Formula	Symmetry	System	experimental value	Functional	Remark	Result
TaNb3Co4P4	No. 6	-	-	LDA	-	near-Fermi-level density of states (DOS, window half-width ≈ 0.4 eV) 0.705 states/eV per atom
Au8Ag3	C2/m	-	-	r2SCAN	-	near-Fermi-level density of states (DOS, window half-width ≈ 0.4 eV) 0.253 states/eV per atom; VRH shear modulus G 25.88 GPa; E_Hill 73.08 GPa; VRH Poisson's ratio 0.412; longitudinal wave speed cL in a polycrystal 3.245 km s⁻¹; S-wave velocity of the polycrystalline material 1.255 km s⁻¹
BaAg2SnTeS2Se	No. 1	-	-	SevenNet-l3i5 (machine-learned potential)	-	atomic volume 29.1 Å^3/atom
SnGe3O6	No. 146	-	-	r2SCAN+rVV10	-	me* 1.34 m_0
SrMoS3	No. 221	-	-	r2SCAN+SOC	-	near-Fermi-level density of states (DOS, window half-width ≈ 0.2 eV) 0.506 states/eV per atom
Zr4FeNiAs2	No. 6	-	-	r2SCAN	-	atomic volume 17.7 Å^3/atom
ZrMoSi	No. 139	-	-	PBEsol	-	atomic volume 16.8 Å^3/atom
AuGaSe2	No. 166	-	-	PET-OMAD-S (machine-learned potential)	without LO-TO splitting	highest phonon wavenumber at q = 0 (without LO–TO splitting) 269 cm^-1
Zr3Ti3Sn2	No. 187	-	-	LDA	doubtful: it includes the strain energy of another functional's geometry	heat of formation -0.32 eV atom⁻¹
TaNb3W2Mo6	No. 71	under an applied pressure of 3 GPa	-	PBEsol	-	atomic volume 15.8 Å^3/atom
GaAlBAs3	No. 8	-	-	SevenNet-0 (machine-learned potential)	-	incompressibility 74 GPa
LaIr2SnSi	No. 107	in the unit cell of LaIr2GeSi	-	HSE06	-	theoretical band gap Eg 0.00 eV
cinnabar (HgS)	-	biaxial ε∥ = +0.75%, (11-20) plane	unstrained HgS (P3221): volume 23.55 Å³/atom (diffraction)	HSE06+D3	-	atomic volume 25.7 Å^3/atom
TiCo4Ni	F-43m	-	-	MACE-MPA-0 (machine-learned potential)	-	VRH shear modulus G 81.86 GPa; E_Hill 217.2 GPa; single-crystal elastic constant C11 298.2 GPa; single-crystal elastic constant C12 164.0 GPa; single-crystal elastic constant C44 93.49 GPa; VRH Poisson's ratio 0.327
IrSnTe	P21/c	-	-	PBEsol	-	theoretical lowest direct band-gap energy E_dir 0.826 eV
GeSSe	No. 186	-	-	SCAN+rVV10	doubtful: the gap is so narrow that the bands may be crossed or inverted	theoretical lowest direct band-gap energy E_dir 0.583 eV
RuGa2	P4/mmm	-	RuGa2 (Fddd): formation enthalpy -123 kJ/mol (give or take 0.017, by direct synthesis calorimetry)	RPA@r2SCAN	-	heat of formation -0.24 eV atom⁻¹
Zr2CuAs2	No. 194	-	-	PET-OMat-S (machine-learned potential)	-	atomic volume 18.2 Å^3/atom
ZrW2TiC4	No. 12	biaxial ε∥ = +2.4%, (001) plane	-	r2SCAN	-	near-Fermi-level density of states (DOS, window half-width ≈ 0.2 eV) 0.320 states/eV per atom; strain energy 23.19 meV per atom; ⟨σ∥⟩ (tension positive) 13.46 GPa
GdInS2	R-3m	-	-	r2SCAN	-	magnetization M 1.75 Bohr magnetons per atom
C15 ZrFe2	-	-	ordered moment 2.11 μB (single crystal, for Fe, 4.2 K, polarized and unpolarized neutron diffraction)	WC	-	near-Fermi-level density of states (DOS, window half-width ≈ 0.2 eV) 0.935 states/eV per atom; spin polarization near the Fermi level -16.39 %; largest on-site spin moment 1.687 μB
Ca2H3Br	No. 164	-0.8% [0001] uniaxial strain	-	PET-OMat-S (machine-learned potential)	-	atomic volume 15.2 Å^3/atom
CaMnO2	P4/mmm	-	-	r2SCAN-L	not the ground state	magnetization M 0.84 Bohr magnetons per atom
AgSbS16F6	No. 15	under an applied pressure of 1 GPa	-	r2SCAN+D3(BJ)	doubtful: two programs disagree under rVV10	me* 1.79 m_0